Computed values

1. SrCu3Mn4O12 (space group Im-3): r2SCAN+U volume 10 Å³ per atom
2. defect chalcopyrite CdGa2Te4: r2SCAN volume 33 Å³ per atom [measured: volume 31.32 Å³/atom (diffraction)]
3. tetragonal Rb6O2Te (space group P4/mmm): r2SCAN volume 39 Å³ per atom
4. weberite-type Na2Te2O7: r2SCAN volume 12 Å³ per atom
5. SrPd3Zn2 (space group P6/mmm): r2SCAN volume 18 Å³ per atom
6. monoclinic Ba5SiO4Cl6 (space group C2/c): r2SCAN volume 25 Å³ per atom [measured: volume 24.78 Å³/atom (diffraction)]
7. hexagonal Ag3BiO4 (space group P6_3/mmc): r2SCAN volume 16 Å³ per atom
8. monoclinic Na2Sn2S5 (space group C2/c): r2SCAN+rVV10 volume 23 Å³ per atom
9. orthorhombic KNa2FeO3 (space group Pnma): r2SCAN+U volume 15 Å³ per atom [measured: volume 14.69 Å³/atom (diffraction)]
10. Co13Pd3 (space group Amm2): r2SCAN volume 12 Å³ per atom
11. β-NaFeO2-type LiInS2: r2SCAN volume 23 Å³ per atom [measured: volume 22.43 Å³/atom (diffraction)]
12. cubic Fe2ReAl (space group Fm-3m): r2SCAN volume 13 Å³ per atom
13. monoclinic Li4Ca3Si2N6 (space group C2/m): r2SCAN volume 11 Å³ per atom
14. monoclinic P4N4F8 (space group P2_1/c): r2SCAN+rVV10 volume 13 Å³ per atom [measured: volume 15.58 Å³/atom (diffraction)]
15. monoclinic HgMoO4 (space group C2/c): r2SCAN volume 14 Å³ per atom [measured: volume 13.58 Å³/atom (diffraction)]
16. Zn2SiO4 (space group I-42d): r2SCAN volume 11 Å³ per atom [measured: Zn2SiO4 (R-3): volume 12.46 Å³/atom (diffraction)]